Simulation summary

Task: estimate the modified Tersoff (force field) result for hexagonal diamond elemental silicon (P63/mmc, hexagonal) (shear strain of +2.25% between the [0001] and [1-100] directions).
Answer: E(ε) − E(0) 1.866 meV/atom and shear stress component 1.322 GPa

Q: What does SevenNet-l3i5 (machine-learned potential) give for rhombohedral CsBrF2 (R-3m, rhombohedral) (remark: doubtful: it relaxed to a cell whose proportions differ from the given one's by over 8%)?
A: The compression modulus is 7 GPa.

Task: estimate the HSE result for Li2PbGeS3Se (Cm).
Answer: calculated energy gap 2.78 eV

Task: estimate the rev-vdW-DF2 result for trigonal La2SbBr2 (P-3m1, trigonal).
Answer: volume per atom 34.6 Å3/atom

Task: estimate the MACE-MPA-0 (machine-learned potential) result for Ru2GeSi (P21).
Answer: G_VRH 98.63 GPa, Hill Young's modulus E_H 246.9 GPa, Poisson's ratio (Hill) 0.252, polycrystalline longitudinal sound velocity 5.741 km/s, polycrystalline transverse sound velocity 3.308 km/s and Debye temperature from elastic constants 454.3 K

Task: estimate the GGA-PBEsol result for monoclinic BaAg2GeSSe3 (Cm, monoclinic).
Answer: volume per atom 25.2 Å3/atom

Q: What does GGA-PBEsol give for tetragonal Sn2PbBi2 (I4/mmm, tetragonal) (using the Sn2HgBi2 cell parameters) (remark: doubtful)?
A: The mean density of states in a window of roughly ±0.2 eV centred on E_F is 0.612 states/eV per atom.

Q: What does GGA-PBEsol give for TaMnRh6 (P4/mmm)?
A: The heat of formation is -0.34 eV per atom.

In experiments on unstrained Nb3Pt (Pm-3n), the volume is 17.16 Å³/atom (diffraction).
Q: What does HSE12s give for A15 Nb3Pt ((110) in-plane biaxial strain of -2%)?
A: The volume per atom is 16.7 Å3/atom.

Q: What does vdW-DF-C09 give for In3Ga4NAs6 (R3m)?
A: The mean density of states in a window of roughly ±0.4 eV centred on E_F is 0.098 states/eV per atom.

As measured, WS2 (R3m) has an optical gap of 2.07 eV (3R).
Task: estimate the HSE result for 3R-tungsten disulphide.
Answer: calculated energy gap 1.63 eV

Q: What does LDA give for orthorhombic Ga5NP4 (Imm2, orthorhombic)?
A: The calculated energy gap is 0.24 eV.